Calculated properties

tetragonal Sc2BAlN4 [P4/mmm]; PET-OMAD-S (machine-learned potential); G_Hill 150.5 GPa; Hill Young's modulus EH 358.4 GPa; c11 415.1 GPa; c12 16.94 GPa; c13 127.9 GPa; c33 370.0 GPa
orthorhombic Nb2O5 [Cmmm], +1.6% uniaxial strain along [100], other dimensions held; GGA-PBE; total energy per atom referenced to zero strain 3.644 meV/atom; axial stress under uniaxial loading (tensile positive) 5.061 GPa
hexagonal ZnS, +1% uniaxial strain along [0001], other dimensions held; MS2; total energy per atom referenced to zero strain 0.646 meV/atom; axial stress under uniaxial loading (tensile positive) 1.455 GPa
orthorhombic SnSi2O6 [C222], at 4 GPa; GGA-PBE (remark: doubtful); reciprocal of the direction-averaged inverse hole effective mass 1.789 m0
CuAu-ordered InGaP2; HSE06@PBE; calculated direct band gap 1.457 eV; vs experiment: InGaP2 (alloy, F-43m): band gap 1.9 eV (295 K)
AuZn3 [Pm-3m]; PW91; formation energy from the elements -0.13 eV per atom; vs experiment: AuZn3 (Pm-3n): formation enthalpy -93.8 kJ/mol (298 K)
monoclinic PdCu5 [C2/m], -0.8% biaxial strain in the (010) plane; GGA-PBEsol; density of states within about 0.2 eV of the Fermi energy 0.306 states/eV per atom
orthorhombic InGa3AlSb5 [Imm2], +2.4% biaxial strain in the (001) plane; GGA-PBE (remark: doubtful); total energy per atom referenced to zero strain 7.048 meV/atom